{"formula": "3R graphite (carbon)", "xc": "rev-vdW-DF2", "remark": "without LO-TO splitting", "highest Γ-point phonon frequency [1/cm]": 1553, "experimental value": "C (diamond, Fd-3m): highest zone-centre phonon = 1332 cm⁻¹ (single crystal, T2g, Raman)"}
{"formula": "wurtzite MgO", "sg": "P63mc", "case": "+3% biaxial strain in the (11-20) plane, other dimensions held", "xc": "vdW-DF", "remark": "without LO-TO splitting", "highest Γ-point phonon frequency [1/cm]": 501, "experimental value": "unstrained MgO (rocksalt, Fm-3m): highest zone-centre phonon = 396 cm⁻¹ (single crystal, 300 K, infrared spectroscopic ellipsometry)"}
{"formula": "RbAgO", "sg": "P4/nmm", "xc": "MACE-MPA-0 (machine-learned potential)", "remark": "without LO-TO splitting", "highest Γ-point phonon frequency [1/cm]": 543}
{"formula": "boron antimonide", "case": "2D form, +2% biaxial strain in its plane", "xc": "DFT (LDA)", "remark": "without LO-TO splitting", "highest Γ-point phonon frequency [1/cm]": 676}
{"formula": "NaYAsBr", "sg": "R3m", "case": "+2% biaxial strain in the (0001) plane", "xc": "DFT (LDA)", "remark": "without LO-TO splitting", "highest Γ-point phonon frequency [1/cm]": 201}
{"formula": "orthorhombic ruthenium diboride", "case": "+2.4% biaxial strain in the (001) plane", "xc": "MACE-MPA-0 (machine-learned potential)", "remark": "without LO-TO splitting", "highest Γ-point phonon frequency [1/cm]": 608}
{"formula": "Na2MgSn", "sg": "P63/mmc", "xc": "DFT-PBEsol", "remark": "without LO-TO splitting", "highest Γ-point phonon frequency [1/cm]": 236}
{"formula": "NbWCN", "sg": "Pmm2", "case": "-4.5% biaxial strain in the (010) plane, other dimensions held", "xc": "DFT-r2SCAN", "remark": "without LO-TO splitting", "highest Γ-point phonon frequency [1/cm]": 765}
{"formula": "Ga4NP3", "sg": "P-4m2", "case": "+6.75% shear strain between [100] and [001]", "xc": "GFN1-xTB (tight binding)", "remark": "without LO-TO splitting", "highest Γ-point phonon frequency [1/cm]": 390}
{"formula": "Ni₃Pd", "sg": "P6̄m2", "xc": "PET-OMat-S (machine-learned potential)", "remark": "without LO-TO splitting", "highest Γ-point phonon frequency [1/cm]": 277}
{"formula": "YSc₃AlN₅", "sg": "R3m", "xc": "MACE-MPA-0 (machine-learned potential)", "remark": "without LO-TO splitting", "highest Γ-point phonon frequency [1/cm]": 649}
{"formula": "nickel oxide", "sg": "P4₂/mmc", "xc": "DFT (LDA)", "remark": "without LO-TO splitting", "highest Γ-point phonon frequency [1/cm]": 695, "experimental value": "NiO (R-3m): highest zone-centre phonon = 398.6 cm⁻¹ (295 K, infrared reflectivity)"}
{"formula": "stannous fluoride", "sg": "P4₁2₁2", "case": "+1% biaxial strain in the (110) plane", "xc": "DFT-PBE", "remark": "without LO-TO splitting", "highest Γ-point phonon frequency [1/cm]": 417}
{"formula": "ZrTiTe4", "case": "sheet, +1.2% biaxial strain in its plane", "xc": "PET-OMat-S (machine-learned potential)", "remark": "without LO-TO splitting", "highest Γ-point phonon frequency [1/cm]": 235}
{"formula": "ordered TiSi₀.₅Ge₀.₅", "sg": "C2/m", "xc": "DFT (LDA)", "remark": "without LO-TO splitting", "highest Γ-point phonon frequency [1/cm]": 360}
{"formula": "La₂YAlO₆", "sg": "P4/mmm", "xc": "SevenNet-0 (machine-learned potential)", "remark": "without LO-TO splitting", "highest Γ-point phonon frequency [1/cm]": 818}
{"formula": "Hg₆SSe₅", "sg": "R3", "xc": "DFT-PBEsol", "remark": "without LO-TO splitting", "highest Γ-point phonon frequency [1/cm]": 242}
{"formula": "Cd₃Hg₃SSe₅", "sg": "P3m1", "xc": "Stillinger-Weber (force field)", "remark": "without LO-TO splitting", "highest Γ-point phonon frequency [1/cm]": 351}
{"formula": "silicon-XII", "case": "+2% biaxial strain in the (0001) plane", "xc": "PET-MAD-S 1.6 (machine-learned potential)", "remark": "without LO-TO splitting", "highest Γ-point phonon frequency [1/cm]": 454, "experimental value": "unstrained Si (Fd-3m): highest zone-centre phonon = 523 cm⁻¹ (298 K, Raman scattering)"}
{"formula": "MoTi₃Si₂Ge₂", "sg": "Pmm2", "xc": "PET-OMAD-S (machine-learned potential)", "remark": "without LO-TO splitting", "highest Γ-point phonon frequency [1/cm]": 404}
{"formula": "CsInMoS₄", "sg": "F4̄3m", "xc": "PET-OMat-S (machine-learned potential)", "remark": "without LO-TO splitting", "highest Γ-point phonon frequency [1/cm]": 436}
{"formula": "hcp Cd", "sg": "P63/mmc", "case": "at 2 GPa", "xc": "DFT (LDA)", "remark": "without LO-TO splitting", "highest Γ-point phonon frequency [1/cm]": 123}
{"formula": "CrVS₄", "sg": "Cmmm", "xc": "PET-OMat-S (machine-learned potential)", "remark": "without LO-TO splitting", "highest Γ-point phonon frequency [1/cm]": 368}
{"formula": "K₂TiWO₆", "sg": "R3m", "xc": "PET-OMAD-S (machine-learned potential)", "remark": "without LO-TO splitting", "highest Γ-point phonon frequency [1/cm]": 891}